According to BEEF-vdW, orthorhombic MgHg3Se2Te2 [Cmmm] has a reflectivity R(λ = 589 nm) of 55.43 %, a refractive index n (λ = 589 nm) of 3.651, an extinction coefficient κ (λ = 589 nm) of 3.337, a refractive index n (λ = 193 nm) of 1.255 and an extinction coefficient κ (λ = 193 nm) of 1.552. At the HSE06 hybrid DFT level, Ta2Ti2S6TeSe [Cm] shows an atomic volume of 23.1 Å^3/atom. At the r2SCAN meta-GGA level, Sc2Ti6N [Fm-3m] (-1.5% uniaxial strain along [001]) shows an atomic volume of 16.8 Å^3/atom. According to BEEF-vdW, tetragonal Hf5Ni3 [P4/mmm] has a calculated E_g of 0.00 eV. At the optB88-vdW level, tetragonal WZnAl2 [I-4m2] shows an atomic volume of 14.9 Å^3/atom. At the MS2 level, orthorhombic CuAgAl2Te4 [Aem2] (remark: doubtful: it includes the strain energy of another functional's geometry) shows a heat of formation of -0.31 eV per atom. According to HSE06 hybrid DFT, orthorhombic PtSn4 [Ccce] (applied [010]–[001] shear of +1.5%) has a calculated E_g of 0.00 eV. Experiment gives unstrained PtSn4 (orthorhombic PtSn4 type, Ccce) a band gap of 0 eV (metallic, no gap). According to HSE06 hybrid DFT, BeSiSb2 [Amm2] (remark: doubtful: the cell isn't fully relaxed) has an atomic volume of 24.3 Å^3/atom. At the DFT (PBEsol) level, Ca2MnSbO6 [C2/m] (remark: not the ground state; doubtful: the gap is so narrow that the bands may be inverted) shows a hole effective mass (harmonic mean over directions) of 1.639 m_0. At the r2SCAN meta-GGA level, Mg3Y3Au2Cu [P-62m] (-1.2% biaxial strain in the (11-20) plane) shows an atomic volume of 21.9 Å^3/atom. According to r2SCAN+rVV10, tetragonal Pb3HgTe4 [P4/mmm] (remark: doubtful: it includes the strain energy of another functional's geometry) has a heat of formation of -0.35 eV per atom. According to r2SCAN meta-GGA, tetragonal Rb2CaF2I2 [I4/mmm] has an atomic volume of 29.5 Å^3/atom.